First-principles data

formula, symmetry, case, method, remark, result, experiment
CuV, P4/mmm, -, optB86b-vdW, -, Fermi velocity averaged over the Fermi surface 3.972 10⁵ m/s, -
HgPbSn2Te4, P2/m, -, PBEsol, -, formation energy -0.24 eV per atom, -
In3NAs2, P3m1, uniaxial strain ε = -3% along [0001], HSE06, -, calculated band gap Eg 0.00 eV, -
GaAlIn4P2As4, Cm, (001) plane strained biaxially by -0.75%, r²SCAN, -, E(ε) − E(0) 1.309 meV per atom; mean biaxial stress (tension positive) -1.103 GPa, -
Be2Ca3BaN4, Amm2, -, PET-OMAD-S (machine-learned potential), -, polycrystalline shear modulus in the Voigt-Reuss-Hill approximation 30.61 GPa; polycrystalline Young's modulus (Hill) 81.05 GPa; highest phonon frequency at q = 0 for the cell used in the calculation 1238 cm-1; mixing energy relative to Ba2BeN2 and Ca2BeN2 in the I4/mmm structure 96.56 meV per atom; VRH Poisson's ratio 0.324; vL (polycrystal) 5.812 km s⁻¹, -
NiSi2 (nickel disilicide), Fm-3m, (110) plane strained biaxially by +0.75%, HSE06, -, frequency of the lowest Γ-point optical mode (negative values denote imaginary frequencies) 299.6 cm-1, -
RuNbWV, F-43m, -, PET-OMAD-S (machine-learned potential), without LO-TO splitting, ω_max(Γ) 253 cm-1, -
TiZrHfS6, P3m1, uniaxial strain ε = +1.5% along [11-20], rVV10, without LO-TO splitting, ω_max(Γ) 342 cm-1, -
V2LiNaS4, P-3m1, -, LDA (VWN), -, calculated minimum direct band gap 0.887 eV, -
Y3Fe2In, P4/mmm, -, PBEsol, -, DOS within ~0.2 eV of EF 1.349 states/eV per atom; spin polarisation near the Fermi level -60.32 %; max. atomic spin moment ms 1.934 μB, -
ZnAu2SiTe4, I-4, -, r²SCAN, -, volume 29.2 Å^3/atom, -
LiKGeF6, P312, -, r²SCAN, -, static dielectric constant 4.7, -
Pd4Ni, I4/mmm, -, PBEsol+SOC, -, DOS within ~0.2 eV of EF 1.632 states/eV per atom; max. atomic spin moment ms 0.875 μB; largest orbital moment magnitude on any atom 0.095 μB, -
SnO2, I-4, -, WC, doubtful: it includes the strain energy of another functional's geometry, formation energy -1.19 eV per atom, "SnO2 (tetragonal, P42/mnm): formation enthalpy -1.9956 eV/atom (298 K)"
CdMgSSe, P3m1, "(0001) in-plane biaxial strain of -1.5%, no out-of-plane cell relaxation", LDA, -, calculated minimum direct band gap 1.368 eV, -
AlCu3NbTi, Amm2, keeping the TiNbRu3Al lattice, HSE12s, -, DOS within ~0.2 eV of EF 0.434 states/eV per atom, -
Zn3CdS4, P-4m2, keeping the CdZn3Se4 lattice, WC, -, calculated minimum direct band gap 1.046 eV, "Cd0.25Zn0.75S (alloy, P63mc): band gap 3.2 eV (film, optical absorption)"
Sr4Te2BrCl3, Cm, -, HSE06+D3(BJ), -, volume 31.4 Å^3/atom, -
CuIr4, I4/m, -, r²SCAN, -, DOS within ~0.4 eV of EF 0.877 states/eV per atom, -
Sn2GeSi5, Pmm2, -, r²SCAN, doubtful: the gap is so narrow that the bands may be inverted, CBM effective mass 0.28 m0, -
SrCa2Cd3O6, C2/m, -, PBEsol, doubtful, direction-averaged hole mass mh (harmonic mean) 0.962 m0, -
Cu2InGaO4, C2/m, -, PBEsol, -, θD^el 396.4 K, -
LiRhAl2, Fm-3m, -, r²SCAN, -, theoretical density 5.053 g/cc; average distance from each atom to its closest neighbor 2.595 Å; a 5.994 Å; average distance from the Rh site to its 8 nearest neighbors 2.595 Å, a = 5.977 Å (diffraction)
InSn3O, Pm-3m, (001) plane strained biaxially by +2%, GAM, -, DOS within ~0.2 eV of EF 0.399 states/eV per atom; E(ε) − E(0) 4.976 meV per atom; mean biaxial stress (tension positive) 1.752 GPa, -
AgAlSeTe, I212121, -, PBEsol, -, calculated band gap Eg 0.96 eV, -
BiInCdTe, R3m, -, PBEsol, -, volume 36.1 Å^3/atom, -
AuBa2As, R3m, -, PBEsol, -, CBM effective mass 0.37 m0, -
AlGaRu2, Fm-3m, -, SOGGA, -, frequency of the lowest Γ-point optical mode (negative values denote imaginary frequencies) 179.7 cm-1, -
Zn2HgCdTe4, R3m, -, SOGGA, without LO-TO splitting, ω_max(Γ) 187 cm-1, -
CuIrRu, P4/nmm, -, LDA, -, formation energy 0.05 eV per atom, -
CuSc3P2Te2, P-4m2, -, r²SCAN, -, calculated band gap Eg 0.75 eV, -
AlGa2As3, I-4m2, -, PBEsol+D3(BJ), -, calculated band gap Eg 1.00 eV, -